Simulation summary

When ScPb2NbO6 (space group Pmm2) is calculated with PBE, the volume is 14.4 Å³/atom. We ran LDA on Mn2AgAl (space group P4/mmm) (no spin) and found that its density of states within about 0.4 eV of the Fermi level is 1.692 states/eV per atom. When Hg3Bi2 (space group P-3m1) is calculated with PW91, the density of states within about 0.2 eV of the Fermi level is 0.315 states/eV per atom. We ran PBE on RuCoNiSi6 (space group P3m1) (+1.5% biaxial strain in the (0001) plane) and found that its volume is 14.0 Å³/atom. We ran PBE0@PBE on Al3P2As (space group P3m1) (+2.4% (0001) biaxial strain) and found that its computed smallest direct gap is 3.451 eV. When HfWSi2 (space group Pmmm) (P = 3 GPa) is calculated with r2SCAN, the volume is 15.4 Å³/atom. We ran B3LYP on MoSeTe (space group P-6m2) (-3% biaxial strain in the (0001) plane, other dimensions held) and found that its computed band gap is 1.18 eV. We ran vdW-DF2 on nickel monoarsenide (space group Cmc2_1) (remark: doubtful) and found that its density of states within about 0.4 eV of the Fermi level is 0.698 states/eV per atom. We ran PBE on Bi2FeAlO6 (space group R3) (remark: not the ground state; without LO-TO splitting) and found that its top optical phonon is 652 cm-1. When NbCl4 (space group C2/m) is calculated with optB88-vdW, the volume is 24.6 Å³/atom. Experimentally, NbCl4 (C2/m) has a volume of 24.57 Å³/atom (diffraction). When Ba2LaFe3O9 (space group P-3m1) (P = 10 GPa) is calculated with PBE, the density of states within about 0.4 eV of the Fermi level is 0.288 states/eV per atom, the spin polarisation near the Fermi level is -45.64 % and the largest spin moment on one atom is 2.755 μB. We ran PBE+D3(BJ) on HfTeSe (space group P-3m1) (+2.25% shear strain between [1-100] and [11-20]) and found that its density of states within about 0.4 eV of the Fermi level is 0.238 states/eV per atom, its energy relative to the unstrained cell is 1.760 meV/atom and its shear stress is 0.935 GPa. We ran HSE06 on PbTiO2S (space group P4mm) and found that its computed band gap is 1.61 eV. We ran LDA on 1T-tin(IV) selenide and found that its volume is 25.2 Å³/atom. Experiment gives it a volume of 25.74 Å³/atom (diffraction). When lithium bismuthate (space group R-3c) is calculated with MACE-MPA-0 (machine-learned potential), the elastic constant C44 is 55.79 GPa, the Poisson's ratio (Hill average) is 0.292, the longitudinal speed of sound in a polycrystal is 4.955 km/s, the transverse speed of sound in a polycrystal is 2.683 km/s and the elastic Debye temperature is 384.2 K. When Ta4NbVN6 (space group P-6) is calculated with r2SCAN, the volume is 11.1 Å³/atom.